Calculated properties

| Compound | Space group | System | Functional | Volume [Å³ per atom] | measured |
|---|---|---|---|---|---|
| SrAuO2 | R-3m | - | DFT (PBEsol) | 19.5 | - |
| ZrTi2PtSi4 | Pm | -0.8% biaxial strain in the (001) plane | DFT (PBEsol) | 15.4 | - |
| Pb2CdSnTe4 | R3m | -1% uniaxial strain along [0001] | HSE06 hybrid DFT | 32.1 | - |
| silver orthothiophosphate | I-42m | - | HSE06 hybrid DFT | 22.0 | Ag3PS4 (Pmn21): volume 21.32 Å³/atom (diffraction) |